Simulation summary

formula; space group; system; functional; remark; result; lab value
CuAgCl8; C2; -; r2SCAN+D3(BJ); doubtful: the cell and its end members may not have kept one structure; mixing energy relative to AgCl4 and CuCl4 in the C2/m structure 24.63 meV/atom; -
Y6Rh5Pd(010) surface; Cmmm; 14.4 Å thick film; DFT (PBEsol); -; density of electronic states g(E) within roughly 0.2 eV on either side of the Fermi level 0.561 states/eV per atom; -
Ti2FeRuAl4; P-4m2; -; DFT (PBEsol); -; atomic volume 14 Å^3/atom; -
SnBr2; P-3m1; two-dimensional (2D) nanosheet, thickness of 4 layers; MS2; -; electron affinity 4.2 eV; -
BaBi2O4; C2/m; two-dimensional (2D) nanosheet, 1 monolayer; HSE06+D3(BJ); -; computed electronic band gap 4.4 eV; -
Ra2LuMoO6; Fm-3m; -; DFT (PBEsol); -; "density of electronic states g(E) within roughly 0.2 eV on either side of the Fermi level 0.349 states/eV per atom; Hill shear modulus 89.39 GPa; Hill Young's modulus E_H 224.7 GPa; elastic constant C11 295.8 GPa; elastic constant C12 83.10 GPa; elastic constant C44 79.58 GPa"; -
monoclinic Lu2O3; C2/m; -; r2SCAN meta-GGA; -; computed electronic band gap 4.5 eV; Lu2O3 (Ia-3): band gap 5.5 eV (optical edge)
Hf2SnSe6; -; Pb substituting for Sn in a sheet, 1 in 4; DFT-LDA; doubtful: it includes the strain energy of another functional's geometry; energy of substitution 0.9 eV; -
CdMg3ZnO5; P1; -; HSE06 hybrid DFT; -; computed electronic band gap 3.4 eV; -
CaRuO4; I41; neutral O interstitial, 24-atom cell, from the pure elements; DFT (PBEsol); -; formation energy E_f 0.1 eV; -
ZrCu4Al8; Immm; neutral Al vacancy (14-fold site), 26-atom cell; BEEF-vdW; -; density of electronic states g(E) within roughly 0.4 eV on either side of the Fermi level 0.303 states/eV per atom; -
CsK2CdF5; Immm; -; DD-r2SCANH; -; computed electronic band gap 9.6 eV; -
BaBi5; Immm; -; r2SCAN meta-GGA; -; "a-axis lattice constant 4.969 angstrom; unit-cell edge length b 7.222 angstrom; cell parameter along the c axis 11.80 angstrom; mass density 9.274 g/cc; ⟨d_NN⟩ 3.227 angstrom; shortest interatomic distance 3.061 angstrom"; -
hP12-WB2; -; Pd replacing W (Pd_W), 25% Pd substitution; PBEsol+DMFT; -; "maximum long-time d-shell magnetic moment in the paramagnetic phase 0.012 μB; maximum short-time (τ = 0) d-shell moment 0.860 μB"; -
Sc2ZnN(001) surface; Cmcm; 4.4 Å thick film; r2SCAN+D3(BJ); -; γ_surf 1.7 J/m²; -
Ga5AlPSb5; P1; neutral Al antisite on the Sb site (Al_Sb) (site 3 of 5), simulation box of 24 atoms; HSE06 hybrid DFT; -; computed HOMO-LUMO gap 0.000 eV; -
CoC4N2H4Cl2; -; sheet; r2SCAN meta-GGA; -; largest single-site spin moment (m_max) 2.618 μB; -
Ta4N5; I4/m; -; rSCAN; -; density of electronic states g(E) within roughly 0.4 eV on either side of the Fermi level 0.177 states/eV per atom; -
Cu3Sn; -; (001)-oriented film, thickness: approx. 10 Å; vdW-DF3-opt1; -; work function Φ 4.5 eV; -
Ca2Pt3InGa4; P-4m2; -; r2SCAN meta-GGA; -; density of electronic states g(E) within roughly 0.4 eV on either side of the Fermi level 0.426 states/eV per atom; -
SrAgGe3(100) surface; I4mm; 9.1 Å thick film; r2SCAN meta-GGA; -; γ_surf 0.6 J/m²; -
LuMn2Ge2; I4/mmm; (100) surface, 5.8 Å film; HSE06 hybrid DFT; -; "density of electronic states g(E) within roughly 0.2 eV on either side of the Fermi level 0.441 states/eV per atom; near-E_F spin polarization 8.70 %; largest single-site spin moment (m_max) 3.768 μB"; -
Ta5Cu4Ge4(101) surface; I4/m; 6.9 Å thick film; r2SCAN meta-GGA; -; work function Φ 4.3 eV; -
Hf3Si2; P4/mbm; Pd replacing Si (Pd_Si), 6.25% Pd substitution; r2SCAN meta-GGA; -; density of electronic states g(E) within roughly 0.4 eV on either side of the Fermi level 0.638 states/eV per atom; -
SrLaIr2Ge4(010) surface; Amm2; 8.8 Å thick film; r2SCAN meta-GGA; -; density of electronic states g(E) within roughly 0.2 eV on either side of the Fermi level 0.595 states/eV per atom; -
ZnAl2O4 spinel; Fd-3m; Pb substituting for Zn, 1 in 4; HSE06 hybrid DFT; -; energy of substitution 4.4 eV; -
NbBC; P-6m2; -; r2SCAN meta-GGA; -; atomic volume 9 Å^3/atom; -
CaRh3GaGe; P-6m2; neutral Ca vacancy (V_Ca), 36-atom simulation cell, with respect to the elemental phases; MACE-MPA-0 (machine-learned potential); -; formation energy E_f 3.5 eV; -
Ti2NbCN2; I4/mmm; -; r2SCAN meta-GGA; -; ΔH_f -1.5 eV per atom; -
GaVO4(110) surface; Cmcm; 4.6 Å thick film; CHGNet 0.3.0 (machine-learned potential); -; γ_surf 0.3 J/m²; -
HfAu2Al(10-10) surface; P63/mmc; 7.6 Å thick film; MACE-MPA-0 (machine-learned potential); -; γ_surf 1.6 J/m²; -
KCrOsO6(11-20) surface; P312; 5.1 Å thick film; r2SCAN meta-GGA; not the ground state; magnetic moment per atom 0.1 Bohr magnetons per atom; -